First-principles data

Task: estimate the SevenNet-l3i5+D3(BJ) (machine-learned potential) result for Sc2TiGeO7 (space group Cmc21).
Answer: volume 10.9 Å³/atom

Q: What does vdW-DF2 give for 1T-Te2Ti (space group P-3m1, #164) (remark: without LO-TO splitting)?
A: The highest zone-center phonon frequency is 222 cm-1.

Task: estimate the PBE0@PBE result for LiO2Rh (space group Fd-3m, #227).
Answer: calculated band gap 3.95 eV

Task: estimate the r²SCAN result for cubic perovskite BaO3Ti ((001)-plane biaxial strain: +1.6%, cell clamped out of plane).
Answer: calculated band gap 2.06 eV
As measured, unstrained BaO3Ti (Pm-3m) has a band gap of 3.41 eV (thermal gap from high-temperature equilibrium conductivity (above 600 C), conductivity minimum vs PO2).

Q: What does PET-OMat-S (machine-learned potential) give for beta-Co?
A: The shear modulus (Hill average) is 97.52 GPa, the Young's modulus (Hill average) is 245.3 GPa, the highest zone-centre vibration of the computed cell is 239.6 cm⁻¹, the Poisson's ratio (Hill average) is 0.258, the longitudinal speed of sound in a polycrystal is 5.760 km/s and the transverse speed of sound in a polycrystal is 3.291 km/s.
As measured, it has a Young's modulus of 199.7 GPa (β (fcc), 298 K) and a Poisson's ratio of 0.337 (β (fcc), 298 K). As measured, Co (P63/mmc) has a transverse speed of sound of 3000 m/s. As measured, Co (fcc + hcp) has a longitudinal speed of sound of 5.749 km/s (polycrystal, cast, mixed 33% fcc and 67% hcp). As measured, Co (hcp, P63/mmc) has a shear modulus of 75.8 GPa.

Task: estimate the r²SCAN result for Ba2HfO6Zr (space group P4/mmm, #123).
Answer: mean electron effective mass 0.53 m_e

Q: What does GGA-PBE give for fluorite-type SiO2 (space group Fm-3m)?
A: The lowest optical phonon at the zone centre (negative if imaginary) is 245.1 cm⁻¹ and the mean electronic relative permittivity is 4.460.
As measured, SiO2 (amorphous) has an electronic permittivity of 2.25.

Task: estimate the GGA-PBE result for B4Pt5 (space group P6_3/mmc, #194) (in the unit cell of Rh5B4).
Answer: calculated band gap 0.00 eV

Task: estimate the PET-OMat-S (machine-learned potential) result for Pb2CGe (space group P63mc).
Answer: formation energy 0.98 eV/atom

Q: What does PET-OMAD-S (machine-learned potential) give for In2PdSi2 (space group P-3m1, #164)?
A: The elastic constant C44 is 11.15 GPa, the Poisson's ratio (Hill average) is 0.398, the longitudinal speed of sound in a polycrystal is 3.687 km/s, the transverse speed of sound in a polycrystal is 1.516 km/s and the elastic Debye temperature is 187.9 K.

Q: What does r²SCAN give for Ag2NbO6Ta (space group R3, #146) (+1.6% (11-20) biaxial strain)?
A: The volume is 12.4 Å³/atom.

Q: What does rev-vdW-DF2 give for ordered GeS0.125Se0.875 (space group Pm, #6) (strained +2.4% in shear between [010] and [100])?
A: The mean electron effective mass is 0.24 m_e.

Task: estimate the PET-OMat-S (machine-learned potential) result for GeSb2Te4 (space group R-3m, #166) (+2.4% (0001) biaxial strain).
Answer: volume 30.4 Å³/atom

Task: estimate the r2SCAN+D3(BJ) result for rock-salt SrTe (space group Fm-3m).
Answer: calculated band gap 2.14 eV
In the lab, SrTe (Fm-3m) shows a smallest direct gap of 3.6 eV (optical spectroscopy).

Task: estimate the GW (G0W0 from LDA) result for cubic O2Zr (at 7.5 GPa).
Answer: calculated band gap 5.02 eV
When O2Zr (cubic fluorite, Fm-3m) at ambient pressure is measured, the band gap is 5.8 eV (indirect).

Task: estimate the vdW-DF-C09 result for I2O5 (space group P21/c) (+3% biaxial strain in the (010) plane, other dimensions held).
Answer: calculated smallest direct gap 2.604 eV

Task: estimate the WC result for InNbO4 (space group Cmmm) (at 15 GPa).
Answer: calculated smallest direct gap 2.028 eV

Q: What does GGA-PBE give for an isolated sheet of ordered MoS1.5Se0.5 (remark: doubtful)?
A: The electron affinity is 4.26 eV.

Task: estimate the HSE06@PBE result for SrHfO3 (space group Cmcm) (-0.5% uniaxial strain along [100]).
Answer: calculated band gap 5.72 eV
Experimentally, unstrained SrHfO3 (cubic perovskite, Pm-3m) has a band gap of 6.1 eV.

Task: estimate the GGA-PBE result for AgF4Sc (space group R-3m, #166).
Answer: formation energy -2.87 eV/atom

Task: estimate the GGA-PBEsol result for BiO4Se2Y3 (space group Amm2, #38) (+0.5% (010) biaxial strain) (remark: doubtful).
Answer: mean electron effective mass 0.94 m_e

Task: estimate the GGA-PBE result for HfTiZr2O8 (space group I-42m).
Answer: lowest optical phonon at the zone centre (negative if imaginary) 99.21 cm⁻¹, mean electronic relative permittivity 5.587, long-wavelength refractive index (mean over directions) 2.364 and birefringence (extraordinary less ordinary index) -0.166

Q: What does PBE0 give for spinel CdS4Y2 ((001)-plane biaxial strain: +3%, cell clamped out of plane)?
A: The calculated smallest direct gap is 2.830 eV.

Task: estimate the WC result for rock-salt CuO (at 4 GPa).
Answer: density of states at the Fermi level 0.696 states/eV per atom and mean Fermi velocity 4.826 10⁵ m/s

Task: estimate the GGA-PBEsol result for CdMnSe2 (space group Pm, #6) ((100)-plane biaxial strain: +3%, cell clamped out of plane).
Answer: largest spin moment on one atom 4.106 μB, energy relative to the unstrained cell 16.15 meV/atom and mean in-plane stress, positive in tension 3.275 GPa

Task: estimate the GGA-PBE result for LiO (space group P-62m, #189).
Answer: volume 8.4 Å³/atom
Experimentally, LiO (P63/mmc) has a volume of 8.47 Å³/atom (diffraction).

Q: What does GGA-PBE give for a sheet of Cr2IBr5 (+2% biaxial strain in its plane)?
A: The net magnetic moment is 0.75 μB/atom.

Q: What does r²SCAN give for Ag4AsF (space group R-3m, #166) (at 10 GPa)?
A: The density of states within about 0.2 eV of the Fermi level is 0.143 states/eV per atom.

Task: estimate the GGA-PBE result for AsBrCu2 (space group P3m1, #156) ([11-20] axis strained uniaxially by -3%).
Answer: density of states within about 0.2 eV of the Fermi level 0.373 states/eV per atom, mean Fermi velocity 4.831 10⁵ m/s, energy relative to the unstrained cell 1.142 meV/atom and uniaxial stress, positive in tension -0.608 GPa

Q: What does GGA-PBE give for ordered GaAs0.4Sb0.6 (space group R3m, #160) ([0001] axis strained uniaxially by +1.5%)?
A: The volume is 27.8 Å³/atom.

Q: What does vdW-DF-C09 give for ordered Zr0.5Ti0.5O2 (space group Cmmm, #65) (remark: doubtful)?
A: The mean electron effective mass is 0.89 m_e.

Task: estimate the PET-MAD-S 1.6 (machine-learned potential) result for Mo4Nb2NiW (space group P4/mmm, #123) (+0.5% (001) biaxial strain).
Answer: volume 15.8 Å³/atom